* BaTiS3 (Cm): r²SCAN average volume per atom 23 Å³/atom; vs experiment: BaTiS3 (P63/mmc): volume = 22.92 Å³/atom (diffraction)